[r²SCAN] Ta2Nb2AsP3 [Cm], Hf substituting for Nb (site 1 of 2), 16.7% Hf: a-axis lattice constant = 12.05 angstrom, b = 3.367 angstrom, lattice parameter c = 6.738 angstrom, avg. dopant–NN distance (6 neighbors) = 2.594 angstrom, ΔV/V (per-atom volumes) = 0.966 %
[rVV10] SnHgSeTe [Pm], In substituting for Hg (next to 1 Se and 5 Te), under -1.6% of biaxial strain in the (100) plane ({100} on the underlying tetragonal axes), 1 in 8: a-axis lattice constant = 4.429 angstrom, b = 4.261 angstrom, lattice parameter c = 12.33 angstrom, avg. dopant–NN distance (6 neighbors) = 3.059 angstrom, ΔV/V (per-atom volumes) = -0.016 %
[r²SCAN] silicon-XII, substitutional Al dopant (site 2 of 2), 1 in 32: a-axis lattice constant = 9.436 angstrom, lattice parameter c = 5.667 angstrom, avg. dopant–NN distance (4 neighbors) = 2.473 angstrom, ΔV/V (per-atom volumes) = 0.322 %
[GGA-PBE] rock-salt titanium nitride, Se-on-N substitution, 1 in 16: a-axis lattice constant = 4.323 angstrom, avg. dopant–NN distance (6 neighbors) = 2.391 angstrom, ΔV/V (per-atom volumes) = 5.332 %
[GGA-PBEsol] VNbO5 [Pm]: a-axis lattice constant = 3.773 angstrom, b = 3.610 angstrom, lattice parameter c = 6.420 angstrom, theoretical density = 4.342 g/cm³, average nearest-neighbor distance ⟨d_NN⟩ = 1.805 angstrom, average nearest-neighbor distance around V (CN = 6) = 1.901 angstrom
[GGA-PBEsol] Mo2W [I4/mmm]: a-axis lattice constant = 3.136 angstrom, lattice parameter c = 9.417 angstrom, theoretical density = 13.48 g/cm³, average nearest-neighbor distance ⟨d_NN⟩ = 2.717 angstrom, shortest interatomic contact = 2.717 angstrom
[GGA-PBEsol] Ge5Sn3 [Pm]: a-axis lattice constant = 6.971 angstrom, b = 4.233 angstrom, lattice parameter c = 7.337 angstrom, β (conventional cell) = 90.01 °
[rev-vdW-DF2] alpha-GeSe [Pnma]: a-axis lattice constant = 11.13 angstrom, b = 3.904 angstrom, lattice parameter c = 4.350 angstrom, theoretical density = 5.329 g/cm³, average nearest-neighbor distance ⟨d_NN⟩ = 2.576 angstrom, average spacing between neighboring layers = 5.563 angstrom [observed: a = 10.842, b = 3.839, c = 4.395 Å (295 K, powder XRD, on the paper's own axes), density 5.6 g/cm³ (orthorhombic, 298 K)]
[GGA-PBEsol] perovskite AlNSc3: a-axis lattice constant = 4.375 angstrom [observed: a = 4.4 Å (cubic)]
[GGA-PBEsol] TiTaSi4, (110) film, about 8 Å thick (on the ordered crystal's own axes): a-axis lattice constant = 4.759 angstrom, b = 8.577 angstrom, average nearest-neighbor distance ⟨d_NN⟩ = 2.508 angstrom, separation of the outermost nuclei along the surface normal = 7.223 angstrom
[GGA-PBEsol] Hf6C5 [C2/m], Cl substituting for C (site 1 of 3), 20% Cl: a-axis lattice constant = 5.692 angstrom, b = 10.09 angstrom, lattice parameter c = 5.691 angstrom, avg. dopant–NN distance (6 neighbors) = 2.526 angstrom, ΔV/V (per-atom volumes) = 5.211 %
[GGA-PBEsol] LaCuOSe [P4/nmm]: a-axis lattice constant = 4.017 angstrom, lattice parameter c = 8.641 angstrom [observed: a = 4.067, c = 8.797 Å (powder, X-ray diffraction)]
[r²SCAN] H3KV [Pm-3m]: a-axis lattice constant = 3.885 angstrom
[GGA-PBEsol] MoCrAl [I4mm]: a-axis lattice constant = 3.067 angstrom, lattice parameter c = 8.797 angstrom
[r²SCAN] Ag3Au3Sn2 [P-6m2], Bi substituting for Sn (site 2 of 2), 1 in 6: a-axis lattice constant = 6.118 angstrom, lattice parameter c = 4.766 angstrom, avg. dopant–NN distance (12 neighbors) = 3.086 angstrom, ΔV/V (per-atom volumes) = 1.657 %
[r²SCAN] CGe3Si4 [R3m]: a-axis lattice constant = 3.733 angstrom, lattice parameter c = 36.78 angstrom
[r²SCAN] GeSi6 [Cm], Sb substituting for Ge (site 2 of 2), 1 in 6: a-axis lattice constant = 6.730 angstrom, b = 3.877 angstrom, lattice parameter c = 22.25 angstrom, avg. dopant–NN distance (4 neighbors) = 2.568 angstrom, ΔV/V (per-atom volumes) = 0.935 %
[rev-vdW-DF2] AsGaSe2Te [Cm]: a-axis lattice constant = 18.98 angstrom, b = 3.861 angstrom, lattice parameter c = 6.695 angstrom, theoretical density = 5.866 g/cm³, average nearest-neighbor distance ⟨d_NN⟩ = 2.655 angstrom, β (conventional cell) = 97.03 °
[GGA-PBE] LaCu2InO4 [C2/m], N substituting for O (2-fold site), under +2% of biaxial strain in the (001) plane (on the ordered crystal's own axes), 25% N: a-axis lattice constant = 11.92 angstrom, b = 3.716 angstrom, lattice parameter c = 6.146 angstrom, ⟨d_NN⟩ at the dopant site = 1.774 angstrom, ΔV/V (per-atom volumes) = 0.222 %
[GGA-PBE] Co3Nb [P6_3/mmc]: a-axis lattice constant = 5.165 angstrom, lattice parameter c = 4.145 angstrom
[GGA-PBE] potassium, (111) thin film, about 12 Å thick: a-axis lattice constant = 7.465 angstrom, average nearest-neighbor distance ⟨d_NN⟩ = 4.443 angstrom, separation of the outermost nuclei along the surface normal = 10.32 angstrom
[GGA-PBEsol] BiCuOTe [P4/nmm]: a-axis lattice constant = 3.997 angstrom, lattice parameter c = 9.524 angstrom, theoretical density = 9.082 g/cm³, average nearest-neighbor distance ⟨d_NN⟩ = 2.484 angstrom, shortest interatomic contact = 2.343 angstrom [observed: a = 4.035, c = 9.516 Å (polycrystal, X-ray diffraction)]
[GGA-PBE] AsGa2N [P3m1]: a-axis lattice constant = 3.645 angstrom, lattice parameter c = 24.14 angstrom
[GGA-PBE] AlGa2N3 [R3]: a-axis lattice constant = 5.520 angstrom, lattice parameter c = 15.53 angstrom